Calculated properties

* Sn7Si5 [P3m1], -1% biaxial strain in the (0001) plane: GGA-PBEsol N(E) within ~0.4 eV of E_F 0.147 states/eV per atom, average in-plane stress (σ_xx + σ_yy)/2 (tensile > 0) -1.069 GPa
* Cu1 Pd1 Ti2 [Pmm2]: EAM (force field) bulk modulus K 121 GPa
* ordered Ge0.5Si0.5O2 [Pmn21], biaxially strained by +1.6% in the (001) plane: rigid-ion Morse (force field) E_strain 7.707 meV per atom, average in-plane stress (σ_xx + σ_yy)/2 (tensile > 0) 8.590 GPa
* Hf1 O8 Si3 [P2], biaxially strained by +1.5% in the (001) plane: PET-OMat-S (machine-learned potential) cell volume per atom 9 Å^3/atom
* Ni1 Si4 Ti1 Zr2 [Pm], uniaxially strained by -1% along [010]: r²SCAN cell volume per atom 15 Å^3/atom
* Nb1 Sn2 [Fddd]: GGA-PBEsol cell volume per atom 22 Å^3/atom [expt.: volume = 22.12 Å³/atom (diffraction)]
* As2 Ge1 S2 Te2 [Imm2]: SevenNet-l3i5 (machine-learned potential) ΔH_f 0.0 eV per atom
* Y2ScAlN4 [P2/m]: GGA-PBEsol ρ_calc 5.253 g/cm^3, average nearest-neighbour interatomic distance 2.247 Å, lattice parameter along the a axis 5.619 Å, b-axis lattice constant 3.241 Å, lattice constant c 5.659 Å, interaxial angle β in the conventional cell 110.3 degrees
* BaMnPbBi [Imm2]: MACE-MPA-0 (machine-learned potential) (remark: without LO-TO splitting) top zone-centre optical mode 139 cm-1
* Li4CoZnIn2 [R3m], +1.6% biaxial strain in the (10-10) plane, other dimensions held: GGA-PBEsol average nearest-neighbour interatomic distance 2.661 Å, shortest In–neighbor distance in the first coordination shell 2.623 Å, maximum first-shell In–neighbour separation r_max 3.255 Å
* Bi4 O12 Ti3 [C2/m], biaxially strained by +1.6% in the (001) plane: LDA calculated bandgap 1.6 eV [expt.: unstrained Bi4 O12 Ti3 (phase not stated): band gap = 3.1 eV]
* Co1 F4 Mn1 [Cmmm]: CHGNet 0.3.0 (machine-learned potential) frequency of the lowest Γ-point optical mode (negative values denote imaginary frequencies) 52.97 cm-1
* V7FeO12F4 [Amm2]: r²SCAN magnetization M 0.6 μB/atom
* ordered Mg0.25Zn0.75O [P3m1], biaxially strained by +2.4% in the (11-20) plane: PBE0@PBE calculated bandgap 3.6 eV [expt.: Mg0.25Zn0.75O (alloy, P63mc): band gap = 3.83 eV (film, optical absorption)]
* ordered HgSe0.25Te0.75 [P-43m], -3.6% uniaxial deformation along [111], cell otherwise fixed: Stillinger-Weber (force field) frequency of the lowest Γ-point optical mode (negative values denote imaginary frequencies) 51.58 cm-1
* WMoTe4 [P21/m], +3% uniaxial strain along [100]: PBE+D3(BJ) lattice parameter along the a axis 6.485 Å, b-axis lattice constant 3.455 Å, lattice constant c 13.29 Å, ρ_calc 8.842 g/cm^3, average nearest-neighbour interatomic distance 2.736 Å, shortest Mo–neighbor distance in the first coordination shell 2.699 Å